Simulation summary

CdNi2O4 (space group I41/amd) by r2SCAN+U (remark: without scattering by spins) → a-axis lattice thermal conductivity κ_lat at room temperature (r2SCAN+U, phonon BTE) 9.61 W/(m K), b-axis κ_L at room temperature from the phonon BTE with r2SCAN+U 9.61 W/(m K), r²SCAN+U Boltzmann transport lattice thermal conductivity κ_lat along [001] at room temperature 6.96 W/(m K), largest principal value of the r2SCAN+U BTE lattice thermal conductivity tensor at room temperature 9.61 W/(m K), κ_l,avg (300 K, isotopically pure, BTE, r²SCAN+U) 8.89 W/(m K)
alpha-barium dichromate by r2SCAN+U → cell volume per atom 16.0 Å³ per atom; vs experiment: volume 16.02 Å³/atom (diffraction)